Simulation summary

At the GGA-PBE level, TaSi2CGe2 (P3m1) shows an atomic volume of 17 Å3/atom.
At the GGA-PBEsol level, CuTiO2 (R-3m) (+3% biaxial strain in the (0001) plane) shows an atomic volume of 11 Å3/atom.
At the r2SCAN meta-GGA level, PbC5 (P3m1) shows an atomic volume of 10 Å3/atom.
As measured, HfSiO4 (I41/amd) has a volume of 10.73 Å³/atom (diffraction). According to WC, HfSiO4 (I-4m2) has an atomic volume of 11 Å3/atom.
At the GFN1-xTB (tight binding) level, Ti4VN5 (Immm) shows an atomic volume of 9 Å3/atom.
At the GGA-PBE level, WVO4 (Pmma) (non-spin-polarized) shows an atomic volume of 17 Å3/atom.
According to GGA-PBEsol, InGa2N3 (Cm) (under biaxial strain of +1.5% in the (001) plane) has an atomic volume of 13 Å3/atom.
According to PBE+D3(BJ), Sb4O4SeTe (C2/m) has an atomic volume of 18 Å3/atom.
According to PBE+D3(BJ), Zr2Sn2SSe7 (Cm) (under biaxial strain of -4.5% in the (100) plane) has an atomic volume of 24 Å3/atom.
According to SevenNet-l3i5 (machine-learned potential), Pb2GaSbO6 (P4/mmm) (+2.25% uniaxial deformation along [110]) has an atomic volume of 13 Å3/atom.
Experimentally, unstrained AgAl (R-3m) has a volume of 17.18 Å³/atom (diffraction). At the RPBE level, AgAl (Pmmn) (under biaxial strain of +1.2% in the (010) plane) shows an atomic volume of 17 Å3/atom.
At the GGA-PBE level, PdNiGe2 (Pmn21) shows an atomic volume of 15 Å3/atom.